Simulation summary

formula & space group & system & theory & remark & result & experiment \\
\hline
Al$_{2}$Ga$_{2}$Sc$_{3}$N$_{7}$ & R3m & -1.2% [11$\bar{2}$0] uniaxial strain & GGA-PBEsol & - & cell volume per atom 10 Å³ per atom & - \\
S & P2$_{1}$/c & -3.6% biaxial strain parallel to (100) & HSE06+D3(BJ) & - & theoretical smallest direct gap 3.333 eV & - \\
PtAl$_{2}$Fe$_{9}$ & P$\bar{3}$m1 & - & r²SCAN & - & E$_{f}$ -0.1 eV atom⁻¹ & - \\
Al$_{6}$NiPtTi$_{4}$ & Imm2 & +1% biaxial strain parallel to (001) & mBEEF & - & density of states within about 0.4 eV of the Fermi energy 0.670 states/eV per atom & - \\
AuCuLaGe$_{2}$ & I$\bar{4}$m2 & - & PET-OMAD-S (machine-learned potential) & - & softest optical mode frequency at q = 0 (negative if unstable) -40.52 cm^-1 & - \\
Co9AgCu2 & P-1 & P-1 order with 67% unlike pairs & GGA-PBEsol & - & density 9.530 g/cc; average nearest-neighbor distance 2.434 Å; a-axis length 4.336 Å; b-axis length 6.643 Å; length of lattice vector c 9.684 Å & - \\
MgPb$_{4}$Se$_{4}$Te & R3m & - & GGA-PBEsol & - & density 7.740 g/cc; average nearest-neighbor distance 2.978 Å; a-axis length 4.278 Å; length of lattice vector c 52.66 Å; average distance from the Mg site to its 6 nearest neighbors 2.898 Å & - \\
Co$_{4}$RuZr & F$\bar{4}$3m & -2% biaxial strain parallel to (001) & GGA-PBEsol & doubtful & strain energy 10.86 meV/atom & - \\
LaBaNaBr$_{6}$ & P3 & - & PET-MAD-S 1.6 (machine-learned potential) & - & softest optical mode frequency at q = 0 (negative if unstable) 54.14 cm^-1 & - \\
SrPbPBr & R3m & +1.5% [1$\bar{1}$00] uniaxial strain & HSE & - & theoretical smallest direct gap 1.959 eV & - \\
Au$_{2}$BaSiSe$_{4}$ & I222 & - & MACE-MPA-0 (machine-learned potential) & - & arithmetic mean of the Voigt and Reuss shear moduli 5.67 GPa; aggregate Young's modulus Y (VRH) 15.27 GPa; ν (Hill average) 0.346; longitudinal sound speed in the polycrystalline material 1.961 km/s; v$_{t}$ (polycrystal) 0.952 km/s; elastic Debye temperature θ$_{D}$ 103.6 K & - \\
Al$_{3}$In$_{2}$As$_{3}$Sb$_{2}$ & Imm2 & - & PET-OMat-S (machine-learned potential) & - & bulk elastic modulus 52 GPa & - \\
GeSi3 & P3m1 & - & HSE & - & theoretical smallest direct gap 1.413 eV & - \\
Zn$_{4}$HgS$_{3}$Se$_{2}$ & Imm2 & - & HSEsol+SOC & - & theoretical smallest direct gap 1.678 eV & - \\
CuBS$_{2}$ & I$\bar{4}$2d & -1.6% biaxial strain parallel to (100) & HSE & - & length of lattice vector c 8.805 Å; density 4.138 g/cc; average nearest-neighbor distance 2.014 Å; shortest S nearest-neighbour distance 1.922 Å; maximum first-shell bond length around sulfur 1.933 Å; strain along the (100) plane normal 1.590 % & unstrained CuBS2 (I-42d): a = 5.044, c = 8.947 Å (powder X-ray diffraction) \\
Ag3PTe4 & P-43m & - & MACE-MPA-0 (machine-learned potential) & - & bulk elastic modulus 33 GPa & - \\
TiPt2CoGe2 & P-6m2 & at 6 GPa & HSE & - & theoretical band gap 0.0 eV & - \\
Ni$_{4}$YB & P6/mmm & under an applied pressure of 2.5 GPa & r²SCAN & - & density of states within about 0.4 eV of the Fermi energy 0.546 states/eV per atom & - \\
InAg6Al & P4/mmm & - & HSE12s & - & density of states within about 0.2 eV of the Fermi energy 0.224 states/eV per atom & - \\
chalcopyrite InAgSe$_{2}$ & - & - & DFT-LDA & - & bulk elastic modulus 59 GPa & bulk modulus 42 GPa (chalcopyrite) \\
Pt$_{3}$CaSi$_{2}$ & P6/mmm & using the CaNi$_{3}$Si$_{2}$ cell parameters & r²SCAN & - & second-order elastic constant C$_{33}$ 753.8 GPa; second-order elastic constant C$_{44}$ 155.3 GPa; ν (Hill average) 0.332; longitudinal sound speed in the polycrystalline material 6.752 km/s; v$_{t}$ (polycrystal) 3.385 km/s; elastic Debye temperature θ$_{D}$ 470.9 K & - \\
GaAl$_{4}$N$_{4}$As & I$\bar{4}$m2 & under uniaxial strain of +3% in the [001] direction, other dimensions fixed & GGA-PBEsol & - & density of states within about 0.2 eV of the Fermi energy 0.144 states/eV per atom; strain energy 7.027 meV/atom; applied uniaxial stress (σ > 0 for tension) 5.898 GPa & - \\
3R-InAgO$_{2}$ & - & - & DFT-LDA & - & second-order elastic constant C$_{33}$ 354.1 GPa; second-order elastic constant C$_{44}$ 7.16 GPa; ν (Hill average) 0.402 & - \\
Ti$_{2}$Hf$_{3}$O$_{10}$ & R$\bar{3}$m & - & PBEsol+DMFT & - & theoretical band gap 3.0 eV & - \\
CdLi$_{2}$Te$_{2}$ & P2$_{1}$/m & under an applied pressure of 1.5 GPa & r²SCAN & - & conduction-band effective mass 0.33 m_e & - \\
SnGa$_{3}$Co$_{4}$ & P4/mmm & -1.5% [100] uniaxial strain & r²SCAN & - & density of states within about 0.2 eV of the Fermi energy 0.506 states/eV per atom; strain energy 1.913 meV/atom; applied uniaxial stress (σ > 0 for tension) -3.277 GPa & - \\
SnCoMnHf & F$\bar{4}$3m & using the TiMnCoSn cell parameters & GGA-PBEsol & - & bulk elastic modulus 269 GPa & - \\
Bi$_{2}$SnBa$_{2}$ & Immm & - & r²SCAN & - & density of states within about 0.2 eV of the Fermi energy 0.436 states/eV per atom & - \\
PbCd$_{2}$SiAs$_{4}$ & I$\bar{4}$2m & - & PET-MAD-S 1.6 (machine-learned potential) & - & cell volume per atom 27 Å³ per atom & - \\
LaGeBi$_{2}$ & P4/mmm & - & PET-OMat-S (machine-learned potential) & - & arithmetic mean of the Voigt and Reuss shear moduli 19.59 GPa; aggregate Young's modulus Y (VRH) 52.82 GPa; second-order elastic constant C$_{11}$ 77.35 GPa; second-order elastic constant C$_{12}$ 60.24 GPa; second-order elastic constant C$_{13}$ 40.90 GPa; second-order elastic constant C$_{33}$ 83.48 GPa & - \\
Hf4CrN4 & I4/m & on the lattice of Hf4TiN4 & PBEsol+DMFT & - & theoretical band gap 0.0 eV & - \\
Bi$_{2}$MgO$_{6}$ & P$\bar{3}$1m & - & HSE12 & - & theoretical smallest direct gap 2.177 eV & Bi2MgO6 (P42/mnm): band gap 1.8 eV (powder, optical band gap) \\